First-principles data

| Formula | Symmetry | Case | Theory | Result | observed |
|---|---|---|---|---|---|
| B1 YS | - | - | RPBE | mean atomic volume 21.7 Å^3/atom | volume = 20.65 Å³/atom (diffraction) |
| SbTeI | C2/m | on the r2SCAN+rVV10 structure | G0W0@r2SCAN, plus r2SCAN's shift by spin-orbit coupling | theoretical min. direct gap 1.60 eV | - |